First-principles data

Crystal & Symmetry & Functional & Result & lab value \\
\hline
Mg2Zn4SSe5 & P3m1, trigonal & MACE-MPA-0+D3(BJ) (machine-learned potential) & polycrystalline shear modulus in the Voigt-Reuss-Hill approximation 21.85 GPa; Hill-averaged Young's modulus 58.42 GPa; elastic stiffness c11 90.47 GPa; elastic stiffness c12 47.23 GPa; elastic stiffness c13 37.66 GPa; elastic stiffness c33 111.7 GPa & - \\
InGaAlAs3 & P3m1, trigonal & PET-MAD-S 1.6+D3(BJ) (machine-learned potential) & polycrystalline shear modulus in the Voigt-Reuss-Hill approximation 33.51 GPa; Hill-averaged Young's modulus 85.52 GPa; elastic stiffness c11 113.5 GPa; elastic stiffness c12 40.01 GPa; elastic stiffness c13 34.61 GPa; elastic stiffness c33 127.1 GPa & - \\
CsTi2P2 & I4/mmm, tetragonal & PET-OMat-S (machine-learned potential) & polycrystalline shear modulus in the Voigt-Reuss-Hill approximation 15.13 GPa; Hill-averaged Young's modulus 38.98 GPa; elastic stiffness c11 65.82 GPa; elastic stiffness c12 39.29 GPa; elastic stiffness c13 8.47 GPa; elastic stiffness c33 46.58 GPa & - \\
Fe6CoPt & P4/mmm & PET-OMat-S (machine-learned potential) & polycrystalline shear modulus in the Voigt-Reuss-Hill approximation 71.46 GPa; Hill-averaged Young's modulus 187.5 GPa; elastic stiffness c11 281.3 GPa; elastic stiffness c12 68.86 GPa; elastic stiffness c13 143.8 GPa; elastic stiffness c33 217.8 GPa & - \\
LiAgTa2O6 & R3, rhombohedral & MACE-MPA-0 (machine-learned potential) & polycrystalline shear modulus in the Voigt-Reuss-Hill approximation 64.81 GPa; Hill-averaged Young's modulus 163.1 GPa; elastic stiffness c11 208.7 GPa; elastic stiffness c12 60.91 GPa; elastic stiffness c13 69.02 GPa; elastic stiffness c33 197.4 GPa & - \\
Fe2Co3Ni3 & P-4m2, tetragonal & SevenNet-0 (machine-learned potential) & polycrystalline shear modulus in the Voigt-Reuss-Hill approximation 48.45 GPa; Hill-averaged Young's modulus 132.3 GPa; elastic stiffness c11 200.2 GPa; elastic stiffness c12 140.3 GPa; elastic stiffness c13 146.8 GPa; elastic stiffness c33 205.4 GPa & - \\
TiV2Si2C5 & R3m, rhombohedral & MACE-MPA-0 (machine-learned potential) & polycrystalline shear modulus in the Voigt-Reuss-Hill approximation 76.27 GPa; Hill-averaged Young's modulus 202.6 GPa; elastic stiffness c11 327.8 GPa; elastic stiffness c12 143.3 GPa; elastic stiffness c13 149.4 GPa; elastic stiffness c33 245.7 GPa & - \\
Sr2HfPbO6 & Fm-3m & MACE-MPA-0 (machine-learned potential) & polycrystalline shear modulus in the Voigt-Reuss-Hill approximation 74.54 GPa; Hill-averaged Young's modulus 190.6 GPa; elastic stiffness c11 271.3 GPa; elastic stiffness c12 79.68 GPa; elastic stiffness c44 62.97 GPa; VRH Poisson's ratio 0.279 & - \\
LiSrN & P42/mmc & GGA-PBE & polycrystalline shear modulus in the Voigt-Reuss-Hill approximation 28.29 GPa; Hill-averaged Young's modulus 72.36 GPa; elastic stiffness c11 110.5 GPa; elastic stiffness c12 22.38 GPa; elastic stiffness c13 29.40 GPa & - \\
ZnAl2O4 spinel & Fd-3m, cubic & CHGNet 0.3.0 (machine-learned potential) & polycrystalline shear modulus in the Voigt-Reuss-Hill approximation 68.64 GPa; Hill-averaged Young's modulus 183.1 GPa; elastic stiffness c11 239.5 GPa; elastic stiffness c12 155.5 GPa; elastic stiffness c44 95.39 GPa; VRH Poisson's ratio 0.334 & shear modulus 95.1 GPa (gahnite, Voigt-Reuss-Hill average, Brillouin scattering), Young's modulus 242 GPa (spinel, ceramic, fully dense), C11 295 GPa (spinel, single crystal, 298 K, Brillouin scattering), C12 163 GPa (spinel, single crystal, 298 K, Brillouin scattering), C44 139 GPa (spinel, single crystal, 298 K, Brillouin scattering) \\
VHfSi2 & P2_1/m, monoclinic & PET-MAD-S 1.6 (machine-learned potential) & polycrystalline shear modulus in the Voigt-Reuss-Hill approximation 103.3 GPa; Hill-averaged Young's modulus 254.9 GPa & - \\
Mg2Ni2Sn & P4/mbm, tetragonal & SevenNet-0 (machine-learned potential) & polycrystalline shear modulus in the Voigt-Reuss-Hill approximation 21.28 GPa; Hill-averaged Young's modulus 59.09 GPa; elastic stiffness c11 127.5 GPa; elastic stiffness c12 96.38 GPa; elastic stiffness c13 72.47 GPa; elastic stiffness c33 90.23 GPa & - \\
GeSi5 & Imm2, orthorhombic & PET-OMat-S (machine-learned potential) & polycrystalline shear modulus in the Voigt-Reuss-Hill approximation 57.95 GPa; Hill-averaged Young's modulus 140.9 GPa & - \\
Au3NiSn4 & Pmma, orthorhombic & MACE-MPA-0 (machine-learned potential) & polycrystalline shear modulus in the Voigt-Reuss-Hill approximation 21.10 GPa; Hill-averaged Young's modulus 58.17 GPa; VRH Poisson's ratio 0.379; polycrystalline longitudinal sound velocity 3.211 km/s; S-wave velocity of the polycrystalline material 1.419 km/s; θ_D^el 169.5 K & - \\
HfTaC2 & P4/mmm, tetragonal & SevenNet-l3i5 (machine-learned potential) & polycrystalline shear modulus in the Voigt-Reuss-Hill approximation 170.1 GPa; Hill-averaged Young's modulus 426.1 GPa; elastic stiffness c11 504.9 GPa; elastic stiffness c12 235.5 GPa; elastic stiffness c13 126.3 GPa; elastic stiffness c33 601.6 GPa & HfTaC2 (alloy, Fm-3m): Young's modulus 549 GPa (95.7% dense) \\
Sr2Ge & P6_3/mmc, hexagonal & SevenNet-0 (machine-learned potential) & polycrystalline shear modulus in the Voigt-Reuss-Hill approximation 4.91 GPa; Hill-averaged Young's modulus 13.94 GPa; elastic stiffness c11 40.22 GPa; elastic stiffness c12 39.27 GPa; elastic stiffness c13 17.88 GPa; elastic stiffness c33 38.25 GPa & - \\
SrZrSi2 & Amm2, orthorhombic & PET-OMat-S (machine-learned potential) & polycrystalline shear modulus in the Voigt-Reuss-Hill approximation 39.13 GPa; Hill-averaged Young's modulus 94.24 GPa; VRH Poisson's ratio 0.204; polycrystalline longitudinal sound velocity 4.987 km/s; S-wave velocity of the polycrystalline material 3.040 km/s; θ_D^el 351.3 K & - \\
Sc2RuFeO6 & R3, rhombohedral & SevenNet-0 (machine-learned potential) & polycrystalline shear modulus in the Voigt-Reuss-Hill approximation 49.31 GPa; Hill-averaged Young's modulus 133.0 GPa; elastic stiffness c11 219.8 GPa; elastic stiffness c12 130.3 GPa; elastic stiffness c13 112.5 GPa; elastic stiffness c33 182.2 GPa & - \\
NaBi & P4/mmm & SevenNet-0 (machine-learned potential) & polycrystalline shear modulus in the Voigt-Reuss-Hill approximation 7.73 GPa; Hill-averaged Young's modulus 20.83 GPa; elastic stiffness c11 54.64 GPa; elastic stiffness c12 13.92 GPa; elastic stiffness c13 9.66 GPa; elastic stiffness c33 34.49 GPa & - \\
Ag3Al5 & P4/mmm & PET-OMAD-S (machine-learned potential) & polycrystalline shear modulus in the Voigt-Reuss-Hill approximation 22.94 GPa; Hill-averaged Young's modulus 63.59 GPa; elastic stiffness c11 145.2 GPa; elastic stiffness c12 74.58 GPa; elastic stiffness c13 61.45 GPa; elastic stiffness c33 153.1 GPa & - \\
V10Sn3Si3 & P-62m, hexagonal & SevenNet-0 (machine-learned potential) & polycrystalline shear modulus in the Voigt-Reuss-Hill approximation 48.32 GPa; Hill-averaged Young's modulus 130.5 GPa; elastic stiffness c11 242.8 GPa; elastic stiffness c12 161.0 GPa; elastic stiffness c13 84.70 GPa; elastic stiffness c33 194.2 GPa & - \\
SrAlSiH & P3m1, trigonal & r²SCAN & polycrystalline shear modulus in the Voigt-Reuss-Hill approximation 44.62 GPa; Hill-averaged Young's modulus 105.8 GPa; elastic stiffness c11 151.1 GPa; elastic stiffness c12 39.63 GPa; elastic stiffness c13 22.44 GPa & - \\
Sn2WO5 & C2/m, monoclinic & PET-MAD-S 1.6 (machine-learned potential) & polycrystalline shear modulus in the Voigt-Reuss-Hill approximation 17.53 GPa; Hill-averaged Young's modulus 44.92 GPa; VRH Poisson's ratio 0.281; polycrystalline longitudinal sound velocity 3.040 km/s; S-wave velocity of the polycrystalline material 1.677 km/s; θ_D^el 217.7 K & - \\
FeNi7 & C2/m & PET-OMat-S (machine-learned potential) & polycrystalline shear modulus in the Voigt-Reuss-Hill approximation 96.75 GPa; Hill-averaged Young's modulus 246.8 GPa & - \\